Computed values

formula & symmetry & system & theory & remark & result & measured \\
\hline
Mg2GaBiO6 & R3 & -4.5% biaxial strain in the (10-10) plane & r²SCAN & - & atomic volume 10.3 Å^3/atom & - \\
magnesium mercury sulfide MgHgS2 & C2/m & - & r²SCAN0 & - & calculated min. direct gap 4.144 eV & - \\
Si4Ge3Sn & Cm & -2% biaxial strain in the (001) plane & r²SCAN & - & atomic volume 22.8 Å^3/atom & - \\
HgMoO4 & C2/c & - & HSE06 & - & calculated bandgap 3.57 eV & - \\
rhombohedral nickel subselenide & R32 & - & PBEsol+DMFT & - & largest paramagnetic-state d-shell local moment at long times 0.098 μ_B; max. instantaneous d moment 1.022 μ_B; ratio of the quasiparticle effective mass to the band mass 1.562 & - \\
barium strontium scandium oxide Ba2SrSc4O9 & R-3m & - & r²SCAN & doubtful: the cell and its end members may not have kept one structure & mixing energy relative to Ba3Sc4O9 and Sr3Sc4O9 in the R-3m structure 13.71 meV atom⁻¹ & - \\
silver cadmium gallium sulfide AgCd2GaS4 & I-42m & - & mBJ & - & calculated bandgap 2.29 eV & AgCd2GaS4 (Pmn21): band gap 2.15 eV (300 K) \\
antifluorite dicalcium silicide & - & - & HISS & - & lowest Γ-point phonon frequency excluding acoustic modes (imaginary reported as negative) 197.8 cm-1 & - \\
hafnium zirconium titanium oxide HfZr2TiO8 & Pm & +3% biaxial strain parallel to (001) & PBEsol & - & calculated bandgap 3.25 eV & - \\
β-carborundum & - & - & HSE06 & - & calculated bandgap 2.25 eV & band gap 2.3 eV (3C, indirect) \\
Ga4AlSb4As & I-4m2 & - & MACE-MPA-0 (machine-learned potential) & - & GH 26.27 GPa; polycrystalline Young's modulus (Hill) 67.26 GPa; elastic stiffness constant C11 92.05 GPa; elastic stiffness constant C12 20.36 GPa; elastic stiffness constant C13 40.40 GPa; elastic stiffness constant C33 72.44 GPa & - \\
In4PAsSb2 & P-4m2 & - & rSCAN & - & enthalpy of formation -0.27 eV per atom & - \\
BaNi2Ge2O7 & I4/mmm & - & SevenNet-0 (machine-learned potential) & not the ground state & lowest Γ-point phonon frequency excluding acoustic modes (imaginary reported as negative) -119.0 cm-1 & - \\
Sn2SiGe2 & R3m & at 6 GPa & rev-vdW-DF2 & - & mean density of states in a window of roughly ±0.2 eV centred on EF 0.122 states/eV per atom & - \\
AlN (aluminium nitride) & Fm-3m & - & LDA & - & atomic volume 8.0 Å^3/atom & AlN (P63mc): volume 10.43 Å³/atom (diffraction) \\
TaCo2Al & Fm-3m & -2.25% biaxial strain in the (001) plane, other dimensions held & PBEsol & - & mean density of states in a window of roughly ±0.2 eV centred on EF 0.544 states/eV per atom; average Fermi velocity 2.695 10⁵ m/s; spin polarization near the Fermi level 6.38 %; largest local spin magnetic moment μ_spin 0.921 μ_B; strain energy Es 20.98 meV atom⁻¹; ⟨σ∥⟩ (tension positive) -11.89 GPa & unstrained TaCo2Al (Fm-3m): ordered moment 0.75 μB (for Co) \\
scandium aluminum nitride ScAlN2 & P-4m2 & +1% biaxial strain parallel to (001) & GW (G0W0 from HSE06) & - & calculated min. direct gap 4.703 eV & - \\
CsRbMg3SiAs4 & P2 & - & DD-RSH-CAM & - & calculated min. direct gap 2.229 eV & - \\
LiY2RuO6 & P21/c & - & SevenNet-l3i5 (machine-learned potential) & not the ground state & lowest Γ-point phonon frequency excluding acoustic modes (imaginary reported as negative) 77.01 cm-1 & - \\
lanthanum scandium indium nitride LaScIn2N4 & C2/m & - & r²SCAN & - & atomic volume 13.9 Å^3/atom & - \\
tin silicide SnSi2 & P3m1 & +1.2% biaxial strain parallel to (0001) & WC & - & calculated bandgap 0.00 eV & - \\
Ba3MoO6 & C2/m & +2% biaxial strain in the (010) plane & PBEsol & doubtful: two programs disagree under PBEsol & static dielectric constant 43.0 & - \\
Cu2GaIn3 intermetallic & P-4m2 & - & r²SCAN & - & phonon-limited basal-plane resistivity at room temperature 6.375 μΩ cm; phonon-induced electrical resistivity in the c direction at room temperature 6.762 μΩ cm; electron-phonon mass enhancement parameter λ 0.387; mean free path of electrons at room temperature 15.22 nm & - \\
MnTa2O6 (manganese(II) tantalate) & C2/m & in the MnV2O6 lattice & r²SCAN50 & - & largest local spin magnetic moment μ_spin 4.640 μ_B & - \\
titanium molybdenum selenide TiMo2Se6 & P3m1 & - & r²SCAN+D3(BJ) & - & atomic volume 20.9 Å^3/atom & - \\
AlSe & R-3m & - & r²SCANh & - & calculated bandgap 1.93 eV & - \\
cadmium zirconium lead oxide CdZrPbO5 & P-1 & - & r²SCAN & - & average electron effective mass 0.35 m0 & - \\
RbCuO2 & Cmcm & - & WC & - & enthalpy of formation -0.98 eV per atom & - \\
CaBiO2I & I4mm & - & HSE06 & - & calculated min. direct gap 3.146 eV & - \\
ZnSnSb2 (zinc tin antimonide) & P-4m2 & - & r²SCAN & - & lowest Γ-point phonon frequency excluding acoustic modes (imaginary reported as negative) 47.55 cm-1; isotropic average of the lattice thermal conductivity tensor at room temperature 14.62 W m-1 K-1; κL perpendicular to c at room temperature 14.96 W m-1 K-1; c-axis component of the lattice thermal conductivity tensor at room temperature 13.92 W m-1 K-1; average κL at room temperature (isotopically pure) 15.07 W m-1 K-1 & ZnSnSb2 (I-42d): thermal conductivity 4.1 W/(m K) (polycrystal, 85% dense, 295 K, less the electrons' part, laser flash) \\
NiTe (nickel monotelluride) & R3m & - & optB88-vdW & - & mean density of states in a window of roughly ±0.2 eV centred on EF 0.587 states/eV per atom & - \\
barium copper sulfide BaCu2S2 & I41/amd & (001)-plane biaxial strain: -3%, cell clamped out of plane & r²SCAN & - & lowest Γ-point phonon frequency excluding acoustic modes (imaginary reported as negative) 21.13 cm-1; ε∞ (isotropic average) 5.681; n_avg (long-wavelength limit, mean over directions) 2.384 & - \\